[rSCAN] Si3GeCSn (space group Cm) (remark: doubtful: it includes the strain energy of another functional's geometry): formation enthalpy = 0.4 eV atom⁻¹
[PET-MAD-S 1.6 (machine-learned potential)] TiVGeSi3 (space group C2), (100) surface, 6.2 Å film: surface energy γ = 1.9 J m-2
[DFT (PBE)] Co2AlSi2 (space group P-3m1), (0001) surface plane, d_slab = 13.9 Å: computed VBM–CBM gap = 0.0 eV
[DFT (PBEsol)] TiCoSi (space group P31m), neutral Si vacancy (next to 6 Co and 3 Ti), 27-atom simulation cell: density of states N(E) averaged over approximately E_F ± 0.4 eV = 0.792 states/eV per atom
[r2SCAN+rVV10] CdI2 (space group R3m), 2D slab, thickness 1 layer: conduction band minimum below the vacuum level = 3.8 eV
[DFT (PBE)] Heusler TiRu2Al (space group Fm-3m), Li substituting for Ru, substituted fraction x = 1/16 (remark: doubtful: it includes the strain energy of another functional's geometry): substitution energy E_sub = 0.9 eV
[PBE+D3(BJ)] beta-MgCl2 (space group P-3m1), Na substituting for Mg, substituted fraction x = 1/9: computed maximum gap around the Fermi energy = 5.403 eV, computed occupied-unoccupied gap = 0.000 eV [lab value: undoped MgCl2 (R-3m): band gap = 7.5 eV (estimated from Cl K X-ray emission and absorption spectra)]
[PBE+D3(BJ)] Sn3Se4S2 (space group P-1): computed smallest direct gap = 0.862 eV
[MACE-MPA-0 (machine-learned potential)] YAl2N3 (space group Cmc2_1), (110) surface plane, d_slab = 15.0 Å: surface energy γ = 1.4 J m-2
[MACE-MPA-0 (machine-learned potential)] LaGe2NbO8 (space group I-4m2): mean atomic volume = 13 Å^3/atom
[DFT (PBE)] ordered Hf0.5Ti0.5GeSi (space group F222): density of states N(E) averaged over approximately E_F ± 0.4 eV = 0.333 states/eV per atom
[DFT (r2SCAN)] Si7Ge (space group Cm), neutral Si vacancy (site 7 of 7), 32-atom cell (remark: doubtful: the cell, or its vacuum, may be too small for this result): computed maximum gap around the Fermi energy = 0.489 eV, computed occupied-unoccupied gap = 0.489 eV
[DFT (PBE)] Mg2CdO3 (space group I4/mmm): computed smallest direct gap = 2.566 eV
[DFT (PBE)] ordered W0.6Mo0.4 (space group Fmmm), (010) surface plane, d_slab = 6.8 Å: computed VBM–CBM gap = 0.0 eV
[DFT (r2SCAN)] Zn3CoBr8, 2D slab: largest on-site spin moment = 2.593 μB
[DFT (PBE)] Ta5NbS4O4 (space group Pm): mean Nb NN distance = 2.191 Å, mean Ta NN distance = 2.151 Å
[DFT (PBEsol)] Ni2In3 (space group P-3m1), (0001) surface plane, d_slab = 5.3 Å: computed VBM–CBM gap = 0.0 eV
[DFT (PBEsol)] PtCo2Si6 (space group Immm), (001) surface, 11.4 Å film: work function = 5.0 eV
[DFT (r2SCAN)] YMnAl (space group P4/nmm), (100) surface, 6.3 Å film: density of states N(E) averaged over approximately E_F ± 0.2 eV = 0.746 states/eV per atom, spin polarisation of the electronic states near the Fermi level = 3.78 %, largest on-site spin moment = 3.044 μB
[DFT (PBE)] WSTe, 2D slab: a-axis lattice constant = 3.367 Å, ⟨d_NN⟩ = 2.538 Å, distance between the outermost atomic planes = 3.392 Å, average bond length from W to its 6 closest atoms = 2.585 Å
[DFT (PBE)] ordered Ge0.5Sn0.5S0.5Te0.5 (space group R3m): a-axis lattice constant = 4.168 Å, unit cell dimension c = 21.96 Å
[DFT (PBEsol)] Ti3HfCN3 (space group R3m), (0001) biaxial strain, ε_∥ = +4.5%: a-axis lattice constant = 3.188 Å, unit cell dimension c = 28.92 Å
[DFT (r2SCAN)] La2Mn3Ir3Ge4 (space group P2/m), In substituting for Ge, 25% In substitution: density of states N(E) averaged over approximately E_F ± 0.4 eV = 0.534 states/eV per atom, spin polarisation of the electronic states near the Fermi level = -15.02 %, net magnetic moment of the simulation cell (spin only) = 9.278 μB, largest on-site spin moment = 3.466 μB
[HSE06@PBE] HfO2, thin film exposing the (001) face, thickness ~10 Å, S replacing the outermost O atoms: conduction band minimum below the vacuum level = 3.5 eV
[EAM (force field)] NiAg (space group R-3m), (10-10) surface plane, d_slab = 4.7 Å: surface energy γ = 1.2 J m-2
[PBEsol+D3(BJ)] Al2NP (space group R3m), neutral interstitial Li, +0.75% biaxial strain in the (0001) plane of the ordered structure, 28-atom supercell, referenced to the pure elements (remark: doubtful: it includes the strain energy of another functional's geometry): ΔE_f = -0.5 eV
[MACE-MPA-0 (machine-learned potential)] NbP (space group I4_1md), (110) surface plane, d_slab = 4.7 Å: surface energy γ = 1.7 J m-2
[WC] wurtzite CdSe (space group P6_3mc), (10-10) surface plane, d_slab = 11.4 Å (remark: doubtful: it includes the strain energy of another functional's geometry): surface energy γ = 0.3 J m-2
[DFT (PBE)] Zn4TeSeO2 (space group P-42m): elastic-constant Debye temperature T_D = 265.9 K
[DFT (r2SCAN)] SrMn2As2 (space group P-3m1), (11-20) surface plane, d_slab = 5.9 Å (remark: not the ground state): density of states N(E) averaged over approximately E_F ± 0.2 eV = 0.500 states/eV per atom, spin polarisation of the electronic states near the Fermi level = 51.47 %, largest on-site spin moment = 3.407 μB
[DFT (PBEsol)] ordered GeTe0.25S0.75Se, 2D slab: density of states N(E) averaged over approximately E_F ± 0.4 eV = 0.298 states/eV per atom
[DFT-LDA] Ti4CSe (space group F222): mean atomic volume = 16 Å^3/atom